Simulation summary

* BaBiSbO6 (space group P312): PBEsol incompressibility 84 GPa
* SrAu3Zn2 intermetallic (space group P6/mmm): PBEsol incompressibility 95 GPa
* HfPd2Te6 (hafnium palladium telluride) (space group R-3): PBEsol incompressibility 43 GPa
* ordered SrTe0.8Se0.2 (space group C2/m): SevenNet-0 (machine-learned potential) incompressibility 31 GPa
* CdHgSSe (space group R3m): MACE-MPA-0 (machine-learned potential) incompressibility 43 GPa
* Ca2MgS3 (space group P-3m1): vdW-DF3-opt2 incompressibility 66 GPa
* Ba3Au2Zn2As4 (barium gold zinc arsenide) (space group P-3m1): BEEF-vdW incompressibility 46 GPa
* RuB (ruthenium monoboride) (space group P63/mmc): PBEsol incompressibility 330 GPa [observed: RuB (P-6m2): bulk modulus = 261 GPa (powder)]
* CoNiCu intermetallic (space group P3m1): MACE-MPA-0 (machine-learned potential) incompressibility 172 GPa
* SrAlSnH (strontium aluminum tin hydride) (space group P3m1): PET-OMat-S+D3(BJ) (machine-learned potential) incompressibility 44 GPa
* K4Br3Cl (space group Imm2): PBEsol incompressibility 12 GPa
* AgBi3O6 (space group P2/m): PBEsol incompressibility 87 GPa
* corundum-type gallium oxide: PET-OMAD-S (machine-learned potential) incompressibility 211 GPa [observed: bulk modulus = 220 GPa (powder, synchrotron X-ray diffraction in a diamond-anvil cell)]
* MgZnSn2O6 (space group R3): PBEsol incompressibility 156 GPa
* K2ScInI4Br2 (space group P-1): SevenNet-l3i5 (machine-learned potential) incompressibility 10 GPa
* Nb2Ta4Mo3 intermetallic (space group P-3m1): PET-OMAD-S (machine-learned potential) incompressibility 194 GPa
* NbMn4Pb intermetallic (space group F-43m): MACE-MPA-0 (machine-learned potential) incompressibility 160 GPa
* MgSn3 (space group Pm-3m): PBEsol incompressibility 54 GPa
* W2CoIr3 intermetallic (space group R-3m): PBEsol (remark: not the ground state) incompressibility 335 GPa
* YAlO3 (yttrium orthoaluminate) (space group P21/m): PBEsol incompressibility 144 GPa [observed: YAlO3 (GdFeO3-type perovskite, Pnma): bulk modulus = 192 GPa (isothermal, from high-pressure compression)]
* Mg2Hg4Te5Se (space group Cm): PET-OMat-S (machine-learned potential) incompressibility 34 GPa
* HfThCl8 (space group I-4m2): PBEsol incompressibility 42 GPa
* LuBr2I (space group Cmcm): PBEsol incompressibility 14 GPa
* LaMnSi3 (space group I4mm): PET-OMat-S (machine-learned potential) incompressibility 106 GPa
* WNi3Pd intermetallic (space group Cm): PBEsol incompressibility 256 GPa
* CoCuSn4 intermetallic (space group P4/mmm): PBEsol incompressibility 89 GPa
* K2TeSOF4 (space group Cm): PBEsol incompressibility 14 GPa
* ZrSi3CGe3 (space group Pmm2): MACE-MPA-0 (machine-learned potential) incompressibility 75 GPa
* SiSe2 (silicon diselenide) (space group Cc): PET-OMAD-S (machine-learned potential) incompressibility 19 GPa
* SrPb2Te3 (strontium lead telluride) (space group P-3m1): HSE06 incompressibility 39 GPa
* YInSi2O7 (space group C2): PBEsol incompressibility 147 GPa
* Zr2FeZn3 (space group R-3m): MACE-MPA-0 (machine-learned potential) incompressibility 108 GPa